Calculated properties

Compound	Space group	Case	Functional	Remark	Atomic volume [Å^3/atom]	measured
Fe9Ge	C2/m	-	MACE-MPA-0 (machine-learned potential)	-	12.0	-
tin(II) selenide	I4/m, tetragonal	at 1 GPa	r²SCAN	-	32.1	SnSe (Fm-3m) at ambient pressure: volume = 27.27 Å³/atom (diffraction)
NbWS2Se2	P-3m1, trigonal	-	rVV10	-	20.7	-
BaEuCu2Se2F2	P4mm, tetragonal	+1% biaxial strain in the (001) plane	PET-OMat-S (machine-learned potential)	-	19.6	-
C12H12S4	P21/c	-	r2SCAN+D3(BJ)	-	10.0	volume = 10.66 Å³/atom (296 K, diffraction)
Zr3Ni4Ge4	Immm, orthorhombic	-1.2% biaxial strain in the (001) plane	r²SCAN	-	14.7	-
CsPbInBr5Cl	P1, triclinic	at 1.5 GPa	GGA-PBEsol	doubtful	30.5	-
SrLiSn	P-6m2	-	LDA	-	26.2	-
TaNb2SiC4	P3m1, trigonal	P3m1 order with 40% unlike pairs	GGA-PBEsol	-	13.0	-
Ag3BiGa2Se6	I-4	-	GGA-PBEsol	-	26.3	-
RuPt2Ni2Ga5	P4mm, tetragonal	at 4 GPa	SevenNet-l3i5 (machine-learned potential)	-	13.5	-
Ir3AgCu4	Cm, monoclinic	-0.5% biaxial strain in the (001) plane	r²SCAN	-	13.4	-